Calculated properties

Li3ReO5 [P-1] by DFT (PBE) → theoretical minimum direct band gap 2.64 eV
orthorhombic Gd2O3 [Pnma] by DFT (PBE) → magnetization M 0.0 μB per atom
tetragonal Hg2CdZnTe4 [I-42m] by r²SCAN+rVV10 → cell volume per atom 33 Å³/atom
trigonal Mg2VO3 [P-3m1] by DFT (r2SCAN) → cell volume per atom 9 Å³/atom
monoclinic ErAgW2O8 [C2/m] by hybrid DFT (HSE06) (remark: 4f levels left out) → theoretical minimum direct band gap 4.59 eV
monoclinic Na2MgGeO4 [Pc] by DFT (r2SCAN) → cell volume per atom 13 Å³/atom
BaAg2SnSe4 [I222] by hybrid DFT (HSE06) → theoretical band gap E_g 1.0 eV [experiment: band gap 1.42 eV (orthorhombic)]
monoclinic K7Mn2O6I3 [Cm] by DFT (r2SCAN) → theoretical band gap E_g 2.9 eV
Co2Ni [Pnma], u: 4.0, double counting: fixed, kelvin: 600 by PBEsol+DMFT at 600 K with U = 4 eV and a fixed double counting, paramagnetic → energy gap from paramagnetic DMFT 0.0 eV, correlation-induced mass enhancement calculated with DMFT 1.7, Sommerfeld coefficient γ per formula unit from DMFT 42.3 mJ/(mol K²), maximum persistent local moment μ_loc (one Cartesian component, paramagnetic DMFT) 0.8 μ_B, largest instantaneous local magnetic moment along one axis from DMFT 1.62 μ_B
trigonal Fe2Sn3S6 [P31m] by hybrid DFT (HSE06) → theoretical minimum direct band gap 1.66 eV
KBaRuO4 [P4/nmm] by a learned potential, on a structure that the potential relaxed and DFT didn't → MLIP-relaxed volume (no DFT relaxation) 14.67 Å³/atom, E_f (MLIP energy and geometry, not DFT-relaxed) -1.837 eV/atom, ΔE_MLIP vs. competing phases (MLIP-relaxed, not DFT-relaxed) 30 meV atom⁻¹
alpha-AgVO3 [C2/c] by r²SCAN+rVV10 → magnetization M 0.0 μB per atom
chalcopyrite ZnSiAs2 by hybrid DFT (HSE06) → enthalpy of formation -0.3 eV/atom [experiment: formation enthalpy -92.9 kJ/mol, or -0.241 eV/atom]
ScAu2Ga [Fm-3m] by DFT (r2SCAN) → B_0 120 GPa
tetragonal UPt2Ge2 [P4/nmm] by DFT (r2SCAN) → cell volume per atom 19 Å³/atom
tetragonal LaAlSi [I41md] by DFT (r2SCAN) → cell volume per atom 23 Å³/atom
cubic FeF3 [Im-3] by DFT (r2SCAN) → cell volume per atom 13 Å³/atom [experiment: FeF3 (R-3c): volume 12.98 Å³/atom (diffraction)]
AgBiTe2 [P212121] by r²SCAN+rVV10 → enthalpy of formation -0.2 eV/atom
triclinic Cu2PdI4 [P-1], no spin by HSE06+D3 → theoretical band gap E_g 0.9 eV
orthorhombic LaY2GaO6 [Cmc21] by hybrid DFT (HSE06) → theoretical band gap E_g 5.5 eV
L12 ScRh3 by DFT (PBE) → B_0 188 GPa
dolerophanite (Cu2O(SO4)) by r²SCAN+rVV10 → theoretical density 4.25 g/cm3, formation energy ΔE_cp relative to the most competing phases 25 meV atom⁻¹, cohesive energy (E_coh) 4.32 eV/atom [experiment: density 4.17 g/cm³ (dolerophanite, specific gravity)]
monoclinic CrVF4 [C2/m] by r²SCAN+U → largest site-resolved magnetic moment 3.10 μ_B, J_s 0.15 T, E(lowest non-FM order) − E(FM) -0.6 meV per magnetic atom
rhombohedral LiSnS2 [R-3m] by DFT (PBE) → B_0 46 GPa
Mg3SnP2Te2 [P-4m2] by hybrid DFT (HSE06) → theoretical minimum direct band gap 1.54 eV
monoclinic AgMnPdF5 [Pm] by r²SCAN+U → enthalpy of formation -1.9 eV/atom
tetragonal LiSr2AlO4 [I-4] by HSEsol → theoretical minimum direct band gap 5.84 eV, theoretical density 4.34 g/cm3
monoclinic SnSi2O5 [C2/c] by hybrid DFT (HSE06) → theoretical minimum direct band gap 4.66 eV
orthorhombic LaAuAl [Imm2] by DFT (PBEsol) → theoretical band gap E_g 0.0 eV
orthorhombic Ni(OH)4 [Aea2] by r²SCAN+U+rVV10 → magnetization M 0.0 μB per atom
orthorhombic CsFe2Sb2 [Cmcm] by DFT (r2SCAN) → cell volume per atom 29 Å³/atom [experiment: CsFe2Sb2 (I4/mmm): volume 24.62 Å³/atom (diffraction)]
RbYbLuF6 [I4mm] by DFT (r2SCAN) → theoretical density 6.50 g/cm3, formation energy ΔE_cp relative to the most competing phases 73 meV atom⁻¹, cohesive energy (E_coh) 5.25 eV/atom